Calculated properties

HSE06+D3(BJ) predicts that WTaS2Se2 (P-6m2) has a mean density of states in a window of roughly ±0.2 eV centred on EF of 0.338 states/eV per atom, a Hill shear modulus of 45.94 GPa, an isotropic Young's modulus in the Voigt–Reuss–Hill (VRH) scheme of 113.3 GPa, a C11 of 222.8 GPa, a C12 of 68.35 GPa and a C13 of 10.63 GPa. PBEsol predicts that Hf3Fe2Ni (P4/mmm) (+1% strain applied along the [100] axis) has a mean density of states in a window of roughly ±0.2 eV centred on EF of 0.810 states/eV per atom, a strain-induced change in total energy of 1.153 meV/atom and an axial stress under uniaxial loading (tensile positive) of 2.224 GPa. PBEsol predicts that PdAuZn (I4mm) has a mean density of states in a window of roughly ±0.2 eV centred on EF of 0.287 states/eV per atom, an average vF of 9.094 10⁵ m/s, a Hill shear modulus of 33.03 GPa, an isotropic Young's modulus in the Voigt–Reuss–Hill (VRH) scheme of 92.92 GPa, a C11 of 202.6 GPa and a C12 of 137.3 GPa. r2SCAN+SOC predicts that NbRh2Cu (P4/mmm) (using the ZrRh2Cu cell parameters) has a mean density of states in a window of roughly ±0.2 eV centred on EF of 0.266 states/eV per atom and an average vF of 4.791 10⁵ m/s. r2SCAN-L gives Al2RuPd (Fm-3m) (using the Hf2RuPd cell parameters) a mean density of states in a window of roughly ±0.2 eV centred on EF of 0.539 states/eV per atom. OFR2 gives Hf2V3Rh (R-3m) a mean density of states in a window of roughly ±0.2 eV centred on EF of 0.612 states/eV per atom. PBEsol gives Ti5Te (Cmmm) (at 4 GPa) a mean density of states in a window of roughly ±0.2 eV centred on EF of 1.292 states/eV per atom. PBEsol gives L12 Fe3Pt (Pm-3m) a mean density of states in a window of roughly ±0.2 eV centred on EF of 1.181 states/eV per atom, an average vF of 3.118 10⁵ m/s, an electron spin polarization in an energy window around EF of -33.53 % and a largest atomic spin magnetic moment of 2.617 Bohr magnetons. When it is measured, the ordered moment is 2.7 μB (for Fe). LDA predicts that MgFeNi2C (P4/mmm) (-1.5% strain applied along the [100] axis) has a mean density of states in a window of roughly ±0.2 eV centred on EF of 0.593 states/eV per atom, a largest atomic spin magnetic moment of 0.000 Bohr magnetons and an electron spin polarization in an energy window around EF of -27.48 %. HSE06 gives MgLaIr2Ge2 (P-3m1) a mean density of states in a window of roughly ±0.2 eV centred on EF of 0.378 states/eV per atom. HSE06 predicts that TiIr (Cmmm) (biaxial ε∥ = -0.75%, (001) plane) has a mean density of states in a window of roughly ±0.2 eV centred on EF of 0.340 states/eV per atom, an average vF of 3.991 10⁵ m/s, a strain-induced change in total energy of 2.981 meV/atom and an average in-plane stress (tensile positive) of -4.342 GPa. optB86b-vdW gives Ga3AsSb2 (P3m1) (at 2 GPa) a mean density of states in a window of roughly ±0.2 eV centred on EF of 0.035 states/eV per atom. HSE06 gives RuCuAl6 (Fm-3m) (remark: doubtful) a mean density of states in a window of roughly ±0.2 eV centred on EF of 0.389 states/eV per atom. PBEsol predicts that Y3AgGa2 (P4/mmm) has a mean density of states in a window of roughly ±0.2 eV centred on EF of 0.685 states/eV per atom, a Hill shear modulus of 31.73 GPa, an isotropic Young's modulus in the Voigt–Reuss–Hill (VRH) scheme of 83.12 GPa, a C11 of 103.1 GPa, a C12 of 45.76 GPa and a C13 of 66.88 GPa. PBEsol+SOC gives Ba2Cu2CoO2S2 (I4/mmm) (at 12 GPa) a mean density of states in a window of roughly ±0.2 eV centred on EF of 0.330 states/eV per atom, a largest atomic spin magnetic moment of 1.470 Bohr magnetons and a largest absolute orbital contribution to an atom's magnetic moment of 0.058 Bohr magnetons. As measured, Ba2Cu2CoO2S2 (I4/mmm) at ambient pressure has an ordered moment of 4.45 μB (for Co, powder neutron diffraction). PBEsol gives Ni5SnSb (P4/mmm) a mean density of states in a window of roughly ±0.2 eV centred on EF of 0.522 states/eV per atom, a Hill shear modulus of 52.88 GPa, an isotropic Young's modulus in the Voigt–Reuss–Hill (VRH) scheme of 143.4 GPa, a C11 of 199.8 GPa, a C12 of 141.9 GPa and a C13 of 148.5 GPa. r2SCAN predicts that YTiO (P4/nmm) (using the ScTiO cell parameters) has a mean density of states in a window of roughly ±0.2 eV centred on EF of 0.774 states/eV per atom. r2SCAN gives Sc2NiPd (P4/mmm) (remark: doubtful) a mean density of states in a window of roughly ±0.2 eV centred on EF of 0.574 states/eV per atom. WC gives Zr2Zn2GaSn (P-6m2) a mean density of states in a window of roughly ±0.2 eV centred on EF of 0.311 states/eV per atom. PBEsol gives PtB (I41/amd) a mean density of states in a window of roughly ±0.2 eV centred on EF of 0.512 states/eV per atom. r2SCAN predicts that RbLiHgF6 (P312) has a mean density of states in a window of roughly ±0.2 eV centred on EF of 1.110 states/eV per atom. PBEsol predicts that SrCu2Sn2 (C2/m) (+2% strain applied along the [001] axis) has a mean density of states in a window of roughly ±0.2 eV centred on EF of 0.379 states/eV per atom, a strain-induced change in total energy of 2.593 meV/atom and an axial stress under uniaxial loading (tensile positive) of 2.107 GPa. PBEsol gives Ti2NbSi2 (P4/mbm) (+1.5% strain applied along the [110] axis) a mean density of states in a window of roughly ±0.2 eV centred on EF of 0.464 states/eV per atom, a strain-induced change in total energy of 2.966 meV/atom and an axial stress under uniaxial loading (tensile positive) of 4.108 GPa. r2SCAN+rVV10 gives Ti3Co2Ni3 (P-62m) a mean density of states in a window of roughly ±0.2 eV centred on EF of 0.843 states/eV per atom. vdW-DF-cx+SOC gives CrFe2Rh (I4/mmm) (remark: doubtful) a mean density of states in a window of roughly ±0.2 eV centred on EF of 1.274 states/eV per atom, a largest atomic spin magnetic moment of 2.032 Bohr magnetons and a largest absolute orbital contribution to an atom's magnetic moment of 0.050 Bohr magnetons. r2SCAN+SOC predicts that Pd4Ag3 (I4/mmm) (using the Au4Ag3 cell parameters) has a mean density of states in a window of roughly ±0.2 eV centred on EF of 0.843 states/eV per atom. PBEsol gives AgAs3 (R-3m) a mean density of states in a window of roughly ±0.2 eV centred on EF of 0.462 states/eV per atom and an average vF of 9.283 10⁵ m/s. HISS predicts that CdY2Ag (P4/mmm) (biaxial ε∥ = +2.4%, (001) plane) has a mean density of states in a window of roughly ±0.2 eV centred on EF of 0.518 states/eV per atom, an average vF of 6.200 10⁵ m/s and an average in-plane stress (tensile positive) of 3.030 GPa. r2SCAN+SOC predicts that YLu3Sb2Te2 (Cm) has a mean density of states in a window of roughly ±0.2 eV centred on EF of 0.401 states/eV per atom. MS2 gives NbMoSeTe3 (P3m1) a mean density of states in a window of roughly ±0.2 eV centred on EF of 0.565 states/eV per atom. LDA gives SrPt5 (P6/mmm) (+1.2% biaxial strain in the (10-10) plane) a mean density of states in a window of roughly ±0.2 eV centred on EF of 0.640 states/eV per atom. BEEF-vdW predicts that Ti4ZnCoN2 (Amm2) (biaxial ε∥ = +1.2%, (010) plane) has a mean density of states in a window of roughly ±0.2 eV centred on EF of 0.628 states/eV per atom.